Calculated properties

RhCeAs in Pnma was studied in optB88-vdW, where its lattice constant a equals 7.593 Å, its length of lattice vector b equals 4.409 Å and its lattice parameter c equals 7.288 Å. As measured, it has a = 7.535, b = 4.308, c = 7.365 Å (on the paper's own axes). Within r2SCAN, TlBiS2 (thallium bismuth sulfide) in R-3m is found to have a lattice constant a of 4.121 Å and a lattice parameter c of 22.289 Å. In experiments on it, a = 4.104, c = 21.93 Å (X-ray diffraction). Within PBEsol, olivine lithium iron phosphate is found to have a lattice constant a of 10.220 Å, a length of lattice vector b of 5.969 Å and a lattice parameter c of 4.673 Å. As measured, it has a = 10.324, b = 6.006, c = 4.69 Å (293 K, diffraction, on the paper's own axes). Within PBE, NbBr5 in P-1 is found to have a lattice constant a of 7.338 Å, a length of lattice vector b of 7.874 Å, a lattice parameter c of 10.275 Å, an angle between the b and c axes of 109.76 degrees, a β of 90.37 degrees and a lattice angle γ of 116.50 degrees. Within HSE06, Cs2CrO4 (cesium chromate) in Pnma is found to have a lattice constant a of 8.506 Å, a length of lattice vector b of 6.358 Å and a lattice parameter c of 11.361 Å. Experiment gives Cs2CrO4 (Pnma) a = 8.363, b = 6.226, c = 11.135 Å (diffraction, on the paper's own axes). Within PBEsol, orthorhombic YF3 in Pnma is found to have a lattice constant a of 6.355 Å, a length of lattice vector b of 6.833 Å and a lattice parameter c of 4.349 Å. In the lab, YF3 (Pnma) shows a = 6.354, b = 6.854, c = 4.395 Å (diffraction, on the paper's own axes). Within PBE0, delta-SnAu in P63/mmc is found to have a lattice constant a of 4.368 Å and a lattice parameter c of 5.600 Å. Experiment gives it a = 4.323, c = 5.517 Å (δ). Cu3SbSe4 in I-42m was studied in r2SCAN, where its lattice constant a equals 5.664 Å and its lattice parameter c equals 11.286 Å. As measured, Cu3SbSe4 (I-42m) has a = 5.654, c = 11.256 Å (tetragonal). hexagonal lanthanum oxysulfide was studied in vdW-DF2, where its lattice constant a equals 4.141 Å and its lattice parameter c equals 7.126 Å. Measurements on it find a = 4.052, c = 6.941 Å (Ce2O2S type). Within PBE, Zr5Ge3 in P63/mcm is found to have a lattice constant a of 8.099 Å and a lattice parameter c of 5.625 Å. When it is measured, a = 8.01 Å (D8_8). Within r2SCAN, NiSO4 (nickel sulfate) in Cmcm is found to have a lattice constant a of 5.158 Å, a length of lattice vector b of 7.840 Å and a lattice parameter c of 6.296 Å. As measured, it has a = 5.155, b = 7.842, c = 6.338 Å (diffraction, on the paper's own axes). Within HSE06, OsO4 in C2/c is found to have a lattice constant a of 10.028 Å, a length of lattice vector b of 5.000 Å, a lattice parameter c of 9.310 Å and a β of 116.38 degrees. portlandite (calcium hydroxide) was studied in r2SCANh, where its lattice constant a equals 3.579 Å and its lattice parameter c equals 4.846 Å. When it is measured, a = 3.592, c = 4.921 Å (trigonal portlandite, powder XRD). Within r2SCAN+D3, Gd3Ga5O12 in Ia-3d is found to have a lattice constant a of 12.340 Å. In the lab, it shows a = 12.383 Å (garnet, single crystal, Czochralski-grown, slightly contaminated during growth). Within MS2, Cr2ZnSe4 in Fd-3m is found to have a lattice constant a of 10.492 Å. Experimentally, it has a = 10.443 Å (cubic). B1 lanthanum phosphide was studied in revPBE+D3, where its lattice constant a equals 5.963 Å. When it is measured, a = 6.02 Å (cubic).